C15 TaV2 (Fd-3m) (+3.6% biaxial strain in the (001) plane, other dimensions held) was studied in PET-OMAD-S (machine-learned potential) (remark: without LO-TO splitting), where its top optical phonon equals 337 cm⁻¹.
Within PET-OMat-S (machine-learned potential), hexagonal Na₆NAs (P-6m2) (remark: without LO-TO splitting) is found to have a top optical phonon of 263 cm⁻¹.
cubic ordered W₀.₅Mo₀.₅O₃ (Fm-3m) was studied in PET-OMat-S (machine-learned potential) (remark: without LO-TO splitting), where its top optical phonon equals 963 cm⁻¹.
An atomically thin sheet of ordered InTe₀.₅Se₀.₅ (+1% biaxial strain in its plane) was studied in DFT-PBE (remark: without LO-TO splitting), where its top optical phonon equals 198 cm⁻¹.
Within PET-MAD-S 1.6 (machine-learned potential), cubic lead(II) titanate (remark: without LO-TO splitting) is found to have a top optical phonon of 479 cm⁻¹. As measured, PbTiO3 (tetragonal perovskite, P4mm) has a highest zone-centre phonon of 626.8 cm⁻¹ (ceramic, 300 K, unpolarised Raman).
Hg2SSe (R-3m) was studied in DFT (LDA) (remark: without LO-TO splitting), where its top optical phonon equals 197 cm⁻¹.
orthorhombic IrNi₃ (Pmm2) was studied in DFT-PBEsol (remark: without LO-TO splitting), where its top optical phonon equals 275 cm⁻¹.
CdCl2-type cobaltous chloride (-0.8% uniaxial strain along [11-20]) was studied in rVV10 (remark: without LO-TO splitting), where its top optical phonon equals 249 cm⁻¹.
Within DFT-PBEsol, cubic GaY₃N₄ (P-43m) (remark: without LO-TO splitting) is found to have a top optical phonon of 574 cm⁻¹.
CaAuNiP2 (I-4m2) was studied in MACE-MPA-0 (machine-learned potential) (remark: without LO-TO splitting), where its top optical phonon equals 350 cm⁻¹.
Sr2BiTaO6 (Pmm2) was studied in DFT-PBEsol (remark: without LO-TO splitting), where its top optical phonon equals 776 cm⁻¹.
Within DFT (LDA), rhombohedral ordered PbS₀.₅Se₀.₅ (R-3m) (remark: without LO-TO splitting) is found to have a top optical phonon of 197 cm⁻¹.
Within MACE-MPA-0 (machine-learned potential), orthorhombic titanium monosilicide (Cmmm) (+1% biaxial strain in the (010) plane, other dimensions held) (remark: without LO-TO splitting) is found to have a top optical phonon of 351 cm⁻¹.
monoclinic TiWN (Cm) was studied in PET-OMAD-S (machine-learned potential) (remark: without LO-TO splitting), where its top optical phonon equals 641 cm⁻¹.
trigonal ordered Cd₀.₅Zn₀.₅S (P3m1) was studied in DFT-PBE (remark: without LO-TO splitting), where its top optical phonon equals 309 cm⁻¹.
trigonal HfZr₂CN₂ (P3m1) was studied in MACE-MPA-0 (machine-learned potential) (remark: without LO-TO splitting), where its top optical phonon equals 517 cm⁻¹.
Al2AsSb (P3m1) was studied in PBEsol+D3 (remark: without LO-TO splitting), where its top optical phonon equals 363 cm⁻¹.
Within DFT (LDA), tetragonal Li₂SrGeS₄ (I-42m) (-1.6% biaxial strain in the (001) plane) (remark: without LO-TO splitting) is found to have a top optical phonon of 429 cm⁻¹.
Within EAM (force field), trigonal Ta₂AgCu₃ (P3m1) (remark: without LO-TO splitting) is found to have a top optical phonon of 232 cm⁻¹.
Within PET-OMat-S (machine-learned potential), orthorhombic LaHfCoAu (Amm2) (remark: without LO-TO splitting) is found to have a top optical phonon of 152 cm⁻¹.
hexagonal indium(II) telluride (P6₃/mmc) (-3.6% biaxial strain in the (0001) plane) was studied in PBEsol+D3(BJ) (remark: without LO-TO splitting), where its top optical phonon equals 221 cm⁻¹.
orthorhombic KYHf₂O₆ (Amm2) was studied in SevenNet-0 (machine-learned potential) (remark: without LO-TO splitting), where its top optical phonon equals 761 cm⁻¹.
hexagonal ordered CuSe₀.₅Te₀.₅ (P-6m2) was studied in PET-OMAD-S (machine-learned potential) (remark: without LO-TO splitting), where its top optical phonon equals 186 cm⁻¹.
Within PET-OMat-S (machine-learned potential), monoclinic HfTi₂TaN₄ (P2/m) (remark: without LO-TO splitting) is found to have a top optical phonon of 548 cm⁻¹.
PtPb2 (P-3m1) (on the lattice of PtSb2) was studied in PBE+D3(BJ) (remark: without LO-TO splitting), where its top optical phonon equals 136 cm⁻¹.
rhombohedral Cd₂PI (R3m) (-1.5% biaxial strain in the (0001) plane, other dimensions held) was studied in DFT (LDA) (remark: without LO-TO splitting), where its top optical phonon equals 317 cm⁻¹.
Within PET-MAD-S 1.6 (machine-learned potential), rock-salt ScN (Fm-3m) (remark: without LO-TO splitting) is found to have a top optical phonon of 364 cm⁻¹. In the lab, ScN (Fm-3m) shows a highest zone-centre phonon of 340.7 cm⁻¹ (film, spectroscopic ellipsometry).
Ta2I (C2/m) was studied in DFT-PBEsol (remark: without LO-TO splitting), where its top optical phonon equals 181 cm⁻¹.
Tl2SiBrI5 (I4mm) was studied in DFT-PBE (remark: without LO-TO splitting), where its top optical phonon equals 312 cm⁻¹.
trigonal Mg₂ZnO₃ (P-3m1) was studied in DFT-PBE (remark: without LO-TO splitting), where its top optical phonon equals 600 cm⁻¹.
chalcopyrite BeGeP₂ (-1.5% uniaxial strain along [001]) was studied in PET-OMat-S (machine-learned potential) (remark: without LO-TO splitting), where its top optical phonon equals 603 cm⁻¹.
In2AsP (P-4m2) (-1% uniaxial strain along [001]) was studied in DFT-PBE (remark: without LO-TO splitting), where its top optical phonon equals 279 cm⁻¹.